With LDA, we obtain for KBaTi2O6 (space group P4/mmm) a formation enthalpy of -3.09 eV per atom.
With MACE-MPA-0 (machine-learned potential), we obtain for rutile-type zirconium oxide an average volume per atom of 13.3 Å3/atom. Experiment gives ZrO2 (P21/c) a volume of 11.74 Å³/atom (diffraction).
Calculations on BeCdSi₂P₄ (space group No. 82) (at 8 GPa) with PBE (remark: without LO-TO splitting) yield a maximum zone-center phonon frequency (no LO-TO splitting) of 576 cm-1.
With LDA, we obtain for HfTiTaN3 (space group P-3m1) (P-3m1 order with 33% unlike pairs) a density of 12.22 g/cm3, an average nearest-neighbor distance of 2.153 angstrom, an a-axis length of 3.064 angstrom and a cell length c of 15.02 angstrom.
Calculations on YHF₂ (space group No. 123) with PBEsol yield a lowest Γ-point phonon frequency excluding acoustic modes (imaginary reported as negative) of 78.10 cm-1, a mean electronic dielectric constant ε_∞ of 2.377, an isotropically averaged refractive index n(λ → ∞) of 1.542 and a Δn (n_e − n_o) of 0.188.
Calculations on V₂GeO (space group No. 65) (at 8 GPa) with PBEsol yield a calculated band gap of 0.00 eV.
Calculations on PtPdSe₂S₂ (space group No. 14) ((001) plane strained biaxially by +1.6%) with PBEsol yield a direction-averaged hole mass m_h (harmonic mean) of 0.717 mₑ, an E(ε) − E(0) of 3.713 meV/atom and an avg. in-plane stress (+ = tension) of 1.813 GPa.
Calculations on the hafnium niobium boride HfNbB₂ (space group No. 31) with PBEsol yield a calculated band gap of 0.00 eV.
Calculations on the titanium rhenium sulfide TiReS₄ (space group No. 187) with LDA yield an electronic DOS in a window of about ±0.2 eV centered on the Fermi energy of 0.724 states/eV per atom.
Calculations on HfSiC2 (space group P63mc) (-1.5% uniaxial strain along [11-20]) with PBEsol yield a calculated band gap of 0.91 eV.
Calculations on the barium nickel tin oxide Ba₂NiSn₂O₇ (space group No. 1) with PBE+U yield a formation enthalpy of -2.25 eV per atom.
Calculations on AlB₅P₆ (space group No. 8) (+1.6% [100] uniaxial strain) with GFN1-xTB (tight binding) yield an average electron effective mass of 0.16 mₑ.
With GLLB-SC, we obtain for ordered SnS₁.₅Se₀.₅ (space group No. 44) (-1.2% [100] uniaxial strain) (remark: doubtful) a direction-averaged hole mass m_h (harmonic mean) of 0.571 mₑ.
Calculations on Nb4AsP3 (space group Pmm2) (+2% biaxial strain in the (001) plane) with SCAN yield a calculated band gap of 0.00 eV.
Calculations on the Co-Cu compound CoCu (space group No. 194) ((0001) plane strained biaxially by +0.5%) with PBEsol yield an average volume per atom of 11.0 Å3/atom.
Calculations on the Li-In compound LiIn₃ (space group No. 221) (using the YIn₃ cell parameters) with r2SCAN yield a calculated band gap of 0.00 eV.
With LDA, we obtain for the strontium niobium titanium oxide Sr₂NbTiO₆ (space group No. 123) an electronic DOS in a window of about ±0.2 eV centered on the Fermi energy of 0.180 states/eV per atom.
With PET-MAD-S 1.6 (machine-learned potential), we obtain for the hafnium gold copper silicide Hf₂AuCuSi₄ (space group No. 115) a formation enthalpy of -0.42 eV per atom.
Calculations on the La-Ni compound LaNi₃ (space group No. 166) ((0001) plane strained biaxially by -1%) with PBEsol yield an a-axis length of 4.917 angstrom, a cell length c of 24.86 angstrom, a density of 9.046 g/cm3, an average nearest-neighbor distance of 2.550 angstrom, a smallest first-neighbour distance of lanthanum of 2.839 angstrom and a longest La–neighbour distance in the first coordination sphere of 3.425 angstrom. In the lab, unstrained LaNi3 (hexagonal, R-3m) shows a = 5.083, c = 25.09 Å.
Calculations on B₃PAs₂ (space group No. 44) ((100) plane strained biaxially by +2.4%, remaining dimensions unchanged) with PBEsol (remark: without LO-TO splitting) yield a maximum zone-center phonon frequency (no LO-TO splitting) of 722 cm-1.
Calculations on technetium mononitride (space group No. 221) with vdW-DF2 yield an electronic DOS in a window of about ±0.2 eV centered on the Fermi energy of 0.745 states/eV per atom and a relative energy E_rel vs. the NiAs-type polymorph of -174.4 meV/atom.
Calculations on half-Heusler TiNiSi with PBE yield a calculated direct gap E_g,dir of 1.315 eV.
Calculations on ZrSiS (space group P4/nmm) with LDA yield an incompressibility of 149 GPa. Experimentally, it has a bulk modulus of 141 GPa (tetragonal PbFCl-type, high-pressure synchrotron XRD).
Calculations on WZ indium monophosphide with PBE+D2 yield an average volume per atom of 24.9 Å3/atom. In the lab, InP (F-43m) shows a volume of 25.27 Å³/atom (diffraction).
With PBEsol, we obtain for the Ti-Ni compound TiNi₅ (space group No. 216) an average volume per atom of 11.3 Å3/atom.
Calculations on YScAlInN₄ (space group No. 8) (+2.4% [001] uniaxial strain) with PBE yield a calculated direct gap E_g,dir of 1.569 eV.
Calculations on the strontium manganese bismuth oxide SrMn₂BiO₆ (space group No. 107) (FM) with PBEsol yield an a-axis length of 5.426 angstrom, a cell length c of 7.760 angstrom, a density of 7.306 g/cm3 and an average nearest-neighbor distance of 2.020 angstrom.
Calculations on CoCu2Al (space group R3m) with PBE yield a (ρλ)_avg over directions of 11.57 10⁻¹⁶ Ω m², a ρ_0λ within the basal plane of 11.30 10⁻¹⁶ Ω m² and a c-axis resistivity scaling figure of merit (ρ_0λ) of 12.14 10⁻¹⁶ Ω m².
With PBEsol, we obtain for cubic perovskite caesium manganese fluoride (using the CsCdF₃ cell parameters) an incompressibility of 42 GPa.
With r2SCAN, we obtain for the Co-Ni compound CoNi₃ (space group No. 194) an a-axis length of 4.922 angstrom, a cell length c of 4.041 angstrom, a density of 9.207 g/cm3 and an average nearest-neighbor distance of 2.458 angstrom.
With PBE, we obtain for ZrTi3O8 (space group C222) (+2.4% biaxial strain in the (010) plane, other dimensions held) an avg. in-plane stress (+ = tension) of 9.387 GPa.
With vdW-DF2, we obtain for Ti₂HfCN₂ (space group No. 156) ((0001) plane strained biaxially by +2%) an average volume per atom of 11.6 Å3/atom.